Computed values

## PbFeC2O6 (R-3m)
r²SCAN results
a: 5.009 Å
c lattice constant: 16.36 Å
calculated density: 5.367 g cm⁻³
mean nearest-neighbour (NN) spacing: 1.525 Å

## Mo5Ta3 (Imm2)
r²SCAN results
a: 3.201 Å
length of lattice vector b: 4.517 Å
c lattice constant: 18.14 Å
calculated density: 12.95 g cm⁻³
mean nearest-neighbour (NN) spacing: 2.735 Å
shortest bond length from Ta to its first coordination sphere: 2.720 Å

## WV2Ti (Immm), (100) biaxial strain, ε = -1%
r²SCAN results
a: 3.127 Å
length of lattice vector b: 4.382 Å
c lattice constant: 8.546 Å
calculated density: 9.461 g cm⁻³
mean nearest-neighbour (NN) spacing: 2.599 Å
shortest bond length from Ti to its first coordination sphere: 2.692 Å

## In2Au3Pd3 (Pmmm), -0.5% uniaxial strain parallel to [001]
r²SCAN results
a: 4.132 Å
length of lattice vector b: 4.149 Å
c lattice constant: 7.966 Å
calculated density: 13.86 g cm⁻³
mean nearest-neighbour (NN) spacing: 2.846 Å
shortest bond length from Pd to its first coordination sphere: 2.820 Å

## C5N4 (R3c), at 3 GPa
HSE06+D3 results
a: 8.361 Å
c lattice constant: 11.02 Å
calculated density: 1.734 g cm⁻³
mean nearest-neighbour (NN) spacing: 1.182 Å
shortest bond length from N to its first coordination sphere: 1.145 Å
first-shell N bond distance (max.): 1.147 Å
measured: C5N4 (R3c) at ambient pressure: a = 9.062, c = 11.625 Å

## In2La6N (Fm-3m)
GGA-PBEsol results
a: 10.09 Å
calculated density: 6.957 g cm⁻³
mean nearest-neighbour (NN) spacing: 2.715 Å

## NbO (Pm-3m)
r²SCAN results
a: 4.217 Å
calculated density: 7.233 g cm⁻³
mean nearest-neighbour (NN) spacing: 2.109 Å
shortest bond length from O to its first coordination sphere: 2.109 Å
first-shell O bond distance (max.): 2.109 Å
measured: a = 4.2 Å (NaCl type with ordered vacancies, at 1:1 composition, vacancies on both sublattices), density 7.3 g/cm³ (X-ray)

## Rh5Fe (P4/mmm), at 5 GPa
GGA-PBEsol results
remark: not the ground state
a: 2.649 Å
c lattice constant: 11.03 Å
calculated density: 12.24 g cm⁻³
mean nearest-neighbour (NN) spacing: 2.600 Å
shortest bond length from Fe to its first coordination sphere: 2.551 Å
first-shell Fe bond distance (max.): 2.649 Å